Simulation summary

* ZnSnPAs (Pmm2, #25), -1% uniaxial deformation along [010]: revPBE+D3(BJ) strain energy 0.746 meV/atom, axial stress under uniaxial loading (tensile positive) -1.011 GPa
* H₁₂CuSnN₂O₆ (P1̄, #2): r2SCAN maximum local spin moment 0.660 Bohr magnetons
* hexagonal diamond silicon (P6₃/mmc, #194): LDA G_Hill 64.77 GPa, polycrystalline Young's modulus (Hill) 158.9 GPa, C11 194.4 GPa, C12 54.50 GPa, C13 37.67 GPa; vs lab value: Si (Fd-3m): shear modulus = 65.97 GPa (298 K, quasi-isotropic); Si (phase not stated): Young's modulus = 160 GPa (polycrystal, microscale structure)
* SnGe₇ (P4̄3m, #215): LDA bulk modulus K 67 GPa
* ScAlN₂ (P6̄m2, #187): PBEsol hole effective mass (harmonic mean over directions) 0.383 mₑ
* γ-gallium selenide: PBE+D3(BJ) (remark: doubtful) average electronic part of the relative permittivity 8.046, static refractive index n(0) averaged over directions 2.837; vs lab value: GaSe (phase not stated): electronic permittivity = 7.443 (high frequency), refractive index = 2.94 (at 589 nm)
* Ga₄C₃ (R3̄m, #166): PBEsol volume per atom 12.3 A^3/atom
* SrAl₂HfO₆ (R32, #155): PBE E_form -3.00 eV atom⁻¹
* zinc-blende ZnO: PBE+D3(BJ) VRH Poisson's ratio 0.372, polycrystalline longitudinal sound velocity 5.795 km/s, polycrystalline transverse sound velocity 2.613 km/s, elastic Debye temperature θD 382.7 K; vs lab value: ZnO (P63mc): transverse speed of sound = 3 km/s, Debye temperature = 440 K (calorimetric, adiabatic calorimetry below 20 K); ZnO (hexagonal, point group 6mm, P63mc): longitudinal speed of sound = 6400 m/s (single crystal, extensional mode); ZnO (wurtzite, P63mc): Poisson's ratio = 0.356 (single crystal, average computed from measured stiffnesses)
* In₂GaAlO₆ (R3, #146): PBEsol me* 0.22 mₑ
* NaNbO2 (P3m1): MACE-MPA-0 (machine-learned potential) (remark: doubtful: it relaxed to a cell whose proportions differ from the given one's by over 8%) bulk modulus K 119 GPa
* ScCoAl (Amm2): PBE maximum local spin moment 0.330 Bohr magnetons
* ScGaB₂N₄ (Amm2, #38), uniaxial strain ∥ [010]: +1%, transverse dimensions constant: LAK calculated band gap 2.61 eV
* Ag2In4Sn (I4mm), +2.4% biaxial strain in the (100) plane: PBEsol unit cell dimension c 31.72 angstrom, volumetric mass density 8.097 g cm⁻³, average nearest-neighbor distance 3.002 angstrom, distance from silver to the closest atom in its first coordination shell 2.853 angstrom, maximum first-shell bond length around silver 3.655 angstrom, ε⊥ (normal to the (100) plane) -2.660 %
* calcite-type aluminum orthoborate (R3̄c, #167): HSE06 calculated direct gap Eg,dir 8.058 eV
* MgHgSnGeO₆ (R3, #146): SevenNet-l3i5 (machine-learned potential) lowest zone-centre optic mode frequency (negative when imaginary) 77.73 1/cm